First-principles data

formula; space group; case; theory; calculated smallest direct gap [eV]; experiment
Mg2ZnO3; P-6m2; +1% biaxial strain in the (0001) plane; mBJ; 4.253; -
M'-YTaO4; P2/c; -1.6% biaxial strain in the (001) plane; DFT (PBE); 4.382; unstrained YTaO4 (C2/c): band gap = 5.0 eV (transmittance)
LaGe2SbTe5; No. 156; -; HSEsol; 0.940; -
rutile-type ZrO2; P42/mnm; on the lattice of SnO2; HSE06@PBE; 5.634; unstrained ZrO2 (monoclinic, P21/c): smallest direct gap = 5.3 eV (electron energy loss spectroscopy)
Sn4Te3Se; -; sheet; HSEsol; 1.142; -
LaLuTa2S8; Cm; on the lattice of LaScTa2S8; HSE06+D3(BJ); 1.707; -
TiAsCl; No. 156; -; optB88-vdW; 0.956; -
LuYGa2O6; No. 123; -; HSE06@PBE; 4.864; -
Ge2SiN4; No. 122; ε_biax = -2.25% in the (100) plane; HSE06@PBE; 4.309; -
Al6PAs5; P3m1; -; DFT (PBE); 2.108; -
LiC; No. 71; ε_biax = -2% in the (001) plane; HSE06@PBE; 4.485; -
cubic strontium zirconate; No. 221; -; GW (G₀W₀@PBE); 5.269; -
KLaSiS4; No. 11; [100] axis strained uniaxially by -0.5%; mBJ; 2.967; -
Sc4O3S3; No. 10; -; DFT (PBE); 0.242; -
wurtzite GaP; P63mc; -; DFT (PBEsol); 1.271; GaP (P63mc): band gap = 2.19 eV (nanostructure, film, 10 K, photoluminescence excitation)
Rb2Pd3S4; No. 70; -; HSE06 hybrid DFT; 2.547; -
silver aluminate (AgAlO2); No. 194; -; HSEsol; 4.265; -
In2ClI; No. 123; -; DFT (PBE); 1.043; -
zinc metasilicate (ZnSiO3); No. 12; [010] axis strained uniaxially by +2%; DFT (PBE); 2.732; -
ScGa2AlN4; No. 111; -; r2SCAN meta-GGA; 3.405; -
PdBrCl; No. 9; -; LAK; 1.455; -
Y2ScGaN4; No. 10; -; GW (G₀W₀@PBE); 1.064; -
HfO2; -; sheet, -1.2% biaxial strain in its plane; HSEsol; 6.707; -
NaAg3Li4S4; No. 215; -; WC; 0.917; -
Tl2Y2S3O; No. 6; ε_biax = +2% in the (001) plane; HSE06@PBE; 2.546; -
SrCaZrTiO6; P4/n; -2.4% uniaxial strain along [110]; DFT (PBEsol); 2.716; -
CdSnO2; P4mm; -; LDA+U; 1.060; -
PZT 50/50 (Pb2ZrTiO6); No. 99; under uniaxial strain of -3% in the [001] direction, other dimensions fixed; HSE03; 3.836; -
tetragonal PbTiO3; P4mm; -0.75% uniaxial strain along [110]; WC; 2.725; -
wurtzite boron arsenide; No. 186; ε_biax = +2.4% in the (0001) plane; GW (G₀W₀@PBE); 2.154; unstrained BAs (zinc blende, F-43m): smallest direct gap = 4.12 eV (300 K, spectroscopic ellipsometry)
Al3PAs2; No. 156; -; GW (G₀W₀@LDA); 2.591; -
SnMoTeO8; No. 156; -; HSE06@PBE; 3.211; -